DFT results

SiC (silicon carbide) (No. 6), B_C defect (site 2 of 6), 1 in 12 / TPSS / near-Fermi-level density of states (DOS, window half-width ≈ 0.4 eV) 0.042 states/eV per atom
GaLi2PTe(110) (No. 123), 10.2 Å film / r2SCAN / WF 4.7 eV
Cd4HgTe5 (cadmium mercury telluride) (No. 44) / HSE06@PBE / calculated minimum direct energy gap 1.089 eV; vs measured: Cd4HgTe5 (alloy, F-43m): band gap 1.05 eV (300 K, optical transmission)
HfTaC2 (hafnium tantalum carbide) (No. 123), (110)-oriented surface, 4.5 Å film / PBEsol / WF 3.2 eV
MgZnO2 (magnesium zinc oxide) (No. 12), (010)-oriented surface, 6.0 Å film / PW91 / electron affinity 3.5 eV
CdZnTe2 (P3m1), (11-20) surface, 13.3 Å film / r2SCAN+D3(BJ) / electron affinity 3.6 eV
Nb3W (Fm-3m), (110) surface, 9.2 Å film / PW91 / near-Fermi-level density of states (DOS, window half-width ≈ 0.2 eV) 1.071 states/eV per atom
SiO2 (silica) (No. 8) / PBE / lattice parameter a 10.47 Å / cell length b 15.25 Å / c lattice constant 9.028 Å; vs measured: a = 10.33, b = 15.01, c = 8.86 Å (298 K, laboratory powder XRD, on the paper's own axes)
Sn2SiC (No. 31) / PBEsol / calculated bandgap 0.0 eV
Rb2SnF6 (rubidium hexafluorostannate) (No. 164), (10-10)-oriented surface, 10.7 Å film / PBE / IP 7.4 eV
SnSeTe, As_Se defect in a sheet, 25% As / PBEsol / near-Fermi-level density of states (DOS, window half-width ≈ 0.4 eV) 0.398 states/eV per atom
TaVN2 (tantalum vanadium nitride) (No. 187) / PBEsol / lowest zone-center optical phonon frequency (negative if imaginary) 230.1 1/cm
A15 niobium-germanium (No. 223), H_i (q = 0) defect, 32-atom cell, Ge-rich / PBE / energy of formation -0.3 eV
TiRh intermetallic (No. 166), (11-20)-oriented surface, 10.2 Å film / vdW-DF-cx / near-Fermi-level density of states (DOS, window half-width ≈ 0.2 eV) 1.064 states/eV per atom
Ru2Fe4Co5Ni intermetallic (No. 139) / PET-OMat-S (machine-learned potential) / formation energy per atom 0.1 eV per atom
SnSi3C4 (No. 215), Ga_Sn defect, 1 in 8 / LDA (remark: doubtful) / substitutional energy -0.1 eV